DFT results

| compound | symmetry | system | method | remark | electron effective mass [m0] | observed |
|---|---|---|---|---|---|---|
| AuCl | P42/ncm | - | GLLB-SC | doubtful | 1.83 | - |
| tetragonal SrTiO3 | I4/mcm | -2.4% biaxial strain in the (001) plane | PBE | doubtful | 0.68 | unstrained SrTiO3 (I4/mcm): electron mass = 1.5 m_e (single crystal, quantum oscillations) |
| MgBi2TiS6 | R3 | - | PBEsol | - | 1.06 | - |
| In5Ga3Se6S2 | P3m1 | +1.6% uniaxial strain along [0001], other dimensions held | PBE+D3(BJ) | - | 0.11 | - |
| Li2BrI | R3m | - | PBEsol | - | 0.38 | - |
| ZnTiMoO6 | Cm | - | RPBE | doubtful | 2.63 | - |
| alpha-LiAlO2 | - | pressurized to 12 GPa | PBE+D3 | - | 0.55 | - |
| delafossite ScCuO2 | R-3m | - | LDA | - | 0.65 | - |
| LuGa2AlO6 | R3 | - | PBE | - | 0.30 | - |
| SnSi2O6 | C2 | -2.4% isotropic strain within the (001) plane | vdW-DF-cx | - | 0.57 | - |
| MgGeO2 | C2/m | - | LDA | - | 0.51 | - |
| 21R-SiC | R3m | - | PBE | - | 0.52 | SiC (α, P63mc): electron mass = 0.6 m_e (averaged effective mass) |